compound, symmetry, case, method, remark, highest zone-center phonon [cm-1], measured
Heusler VMn2Al, #225, -, LDA, doubtful; without LO-TO splitting, 390, -
cubic K2SnCl6, Fm-3m, +0.75% biaxial strain in the (001) plane, PET-MAD-S 1.6 (machine-learned potential), without LO-TO splitting, 313, "unstrained K2SnCl6 (Fm-3m): highest zone-centre phonon 322 cm⁻¹ (powder, Raman spectroscopy)"
LiAlSe2 (lithium aluminum selenide), #166, -, PBE+D3(BJ), without LO-TO splitting, 414, -
InAlPAs, #156, "+1% biaxial strain parallel to (0001), zero out-of-plane strain", GFN1-xTB (tight binding), without LO-TO splitting, 399, -
LaGaGe, #109, -, PBEsol, without LO-TO splitting, 260, -
YMg3Si2, #191, -, PET-OMat-S (machine-learned potential), without LO-TO splitting, 397, -
Ga5AlP5Sb, #156, -, PBEsol, without LO-TO splitting, 431, -
Al3PAsSb, #156, -, SevenNet-l3i5 (machine-learned potential), without LO-TO splitting, 389, -
HfGeO4 (hafnium germanate), #115, -, PBEsol, without LO-TO splitting, 739, -
MgGeO3 (magnesium metagermanate), #155, pressurized to 8 GPa, PBE, without LO-TO splitting, 713, "MgGeO3 (R-3) at ambient pressure: highest zone-centre phonon 719 cm⁻¹ (powder, 293 K, Raman spectroscopy)"
orthorhombic lithium indium diselenide, -, under biaxial strain of -1% in the (010) plane, PBEsol, without LO-TO splitting, 358, -
C15 ZrNi2, -, -, PBEsol, without LO-TO splitting, 353, -